ordered InP0.25As0.75 in Pmm2, biaxially strained by -2.4% in the (001) plane by DFT-PBEsol → lattice constant a 4.168 Å, lattice constant b 8.348 Å, lattice constant c 6.187 Å, density 5.515 g/cm³, mean distance to the nearest neighbour 2.577 Å, shortest distance from As to its first shell of neighbours 2.608 Å
Rb3CoNi2F9 in P63/mmc by PBE+U → lattice constant a 5.952 Å, lattice constant c 14.55 Å
Rh in Fm-3m, at 3 GPa by DFT-PBEsol → lattice constant a 3.767 Å, density 12.79 g/cm³, mean distance to the nearest neighbour 2.664 Å, shortest distance from Rh to its first shell of neighbours 2.664 Å, longest distance from Rh to its first shell of neighbours 2.664 Å, change in volume -0.987 % [experiment: Rh (ccp, Fm-3m) at ambient pressure: density = 12.41 g/cm³ (293 K); Rh (fcc, Fm-3m) at ambient pressure: a = 3.803 Å]
Pt7NiGe2Si6 in Pm, +1.6% uniaxial strain parallel to [100] by DFT (LDA) → lattice constant a 8.230 Å, lattice constant b 3.552 Å, lattice constant c 8.107 Å, density 12.20 g/cm³, mean distance to the nearest neighbour 2.395 Å, shortest distance from Ni to its first shell of neighbours 2.343 Å